{"compound": "CdZn3Se2Te2", "space_group": "R3m", "system": "+2.25% uniaxial strain along [11-20]", "method": "N12", "atomic volume [Å^3/atom]": 27.1}
{"compound": "intermetallic CaAl2Cu4", "space_group": "#139", "method": "r2SCAN-L", "N(E) within ~0.2 eV of E_F [states/eV per atom]": 0.325}
{"compound": "K2TlVSe4 (potassium thallium vanadium selenide)", "space_group": "#121", "system": "ε = +2% along [001], all other strain components zero", "method": "LAK", "computed VBM–CBM gap [eV]": 1.62}
{"compound": "SrCuF4 (strontium copper fluoride)", "space_group": "#140", "method": "TASK", "magnetic moment [μB per atom]": 0.17}
{"compound": "2-MnP4", "system": "biaxial ε_∥ = -1%, (010) plane", "method": "PBEsol", "atomic volume [Å^3/atom]": 13.9, "expt.": "unstrained MnP4 (P-1): volume = 14.61 Å³/atom (diffraction)"}
{"compound": "Sr6SiGeO2", "space_group": "#44", "method": "r2SCAN", "longest Ge bond length in the first coordination shell [Å]": 3.982}
{"compound": "Sr2CaGaN3 (strontium calcium gallium nitride)", "space_group": "#123", "system": "shear strain of +3.6% between the [110] and [001] directions", "method": "SOGGA", "total energy per atom referenced to zero strain [meV per atom]": 2.365, "τ [GPa]": 1.182}
{"compound": "AgZn2GaTe4 (silver zinc gallium telluride)", "space_group": "#121", "method": "r2SCAN", "formation energy from the elements [eV per atom]": -0.45}
{"compound": "Co4Ga3Ge (cobalt gallium germanide)", "space_group": "#123", "system": "-0.5% strain applied along the [110] axis", "method": "PBEsol+DMFT", "computed VBM–CBM gap [eV]": 0.00}
{"compound": "Zr3CuPtNiAl3", "space_group": "P-6", "method": "PBEsol", "remark": "without LO-TO splitting", "highest-frequency Γ mode without LO–TO splitting [1/cm]": 350}
{"compound": "SnPb3SeTe3", "space_group": "R3m", "method": "LDA", "formation energy from the elements [eV per atom]": -0.37}
{"compound": "tetragonal YC2", "space_group": "I4/mmm", "system": "+2% biaxial strain in the (001) plane", "method": "HSE06", "N(E) within ~0.2 eV of E_F [states/eV per atom]": 0.228, "average Fermi velocity [10⁵ m/s]": 10.48, "total energy per atom referenced to zero strain [meV per atom]": 8.433, "average in-plane normal stress (+ tensile, − compressive) [GPa]": 4.704}